MAX-phase GaV2C by r²SCAN => volume 12 Å³/atom
ordered Ga0.5Al0.5P [R3m, #160], -0.75% biaxial strain parallel to (0001) by N12 => volume 20 Å³/atom
Au2NaCl3 [I4/mmm, #139] by PET-OMat-S (machine-learned potential) (remark: doubtful: it relaxed to a cell whose proportions differ from the given one's by over 8%) => shear modulus (Hill average) 5.24 GPa, Young's modulus (Hill average) 13.91 GPa, elastic constant C11 4.67 GPa, elastic constant C12 3.85 GPa, elastic constant C13 11.46 GPa, elastic constant C33 144.7 GPa
ordered Mg0.875Zn0.125O [Cmmm, #65] by r²SCAN => volume 9 Å³/atom
InAl3P4 [Cm] by optB86b-vdW (remark: doubtful: it includes the strain energy of another functional's geometry) => formation energy -0.5 eV/atom
Ra2NaO6Br [Fm-3m, #225], lattice fixed to that of NaRa2O6I by r2SCAN+D3(BJ) => calculated smallest direct gap 1.247 eV
Cu2NiNb [Pmmn, #59] by N12 => formation energy 0.0 eV/atom
Zn2STe [I-42d] by r²SCAN => density 5.087 g/cm³, mean distance to the nearest neighbour 2.428 Å, lattice constant a 5.751 Å, lattice constant c 11.47 Å, mean distance from Zn to its 4 nearest neighbours 2.495 Å
RhScBr6 [C2] by N12 (remark: doubtful: it includes the strain energy of another functional's geometry) => formation energy -1.0 eV/atom
MgTe [R3m, #160], (0001)-plane biaxial strain: +1%, cell clamped out of plane by PBEsol+D3(BJ) => calculated band gap 2.4 eV; vs experiment: unstrained MgTe (F-43m): band gap = 3.6 eV
ordered MgZr0.5Ti0.5 [P4mm, #99] by PET-OMAD-S (machine-learned potential) (remark: without LO-TO splitting) => highest zone-center phonon frequency 247 cm-1
ordered Sn0.5Ge0.5N [I-42d, #122] by r²SCAN (remark: without LO-TO splitting) => highest zone-center phonon frequency 798 cm-1
Zn2Pd4La [I4/mmm, #139] by PET-OMat-S (machine-learned potential) => bulk modulus 109 GPa
Sc6SiGeC2 [Fm-3m] by HSE03 (remark: without LO-TO splitting) => highest zone-center phonon frequency 587 cm-1
SnAlAgS4 [I-4, #82] by r2SCAN+rVV10 (remark: doubtful: it includes the strain energy of another functional's geometry) => formation energy -0.8 eV/atom
V2Ag2MgBaO8 [P-3, #147] by HSE06 => lattice constant a 5.519 Å, lattice constant c 7.264 Å, density 5.262 g/cm³, mean distance to the nearest neighbour 1.902 Å
ordered HgS0.5Te0.5 [Pmn2_1, #31], at a pressure of 1.5 GPa by PBEsol => lowest optical phonon at the zone centre (negative if imaginary) 12.04 cm⁻¹
InFeZr2 [P4/mmm, #123] by PBEsol+DMFT => largest lasting moment of a d shell in the paramagnet 0.737 μB, largest instantaneous moment of a d shell 1.835 μB, mass enhancement of the quasiparticles 1.672
Cs3TaS2Se2 [Fmm2], -1% biaxial strain in the (001) plane by r²SCAN (remark: without LO-TO splitting) => highest zone-center phonon frequency 432 cm-1
Ga2SSe2 [Imm2, #44] by r²SCAN (remark: without LO-TO splitting) => highest zone-center phonon frequency 389 cm-1
AuAsS2 [P-1] by OFR2 => calculated band gap 0.7 eV
GaInAg2Se4 [I-42m, #121] by r2SCAN+D3(BJ)-ATM => mean electron effective mass 0.06 m_e
ordered Mg0.5Cd0.5Te [R3m, #160] by revM06 => calculated band gap 3.6 eV
laitakarite (Bi4Se2S), at a pressure of 1.5 GPa by r2SCAN+D3(BJ) => volume 29 Å³/atom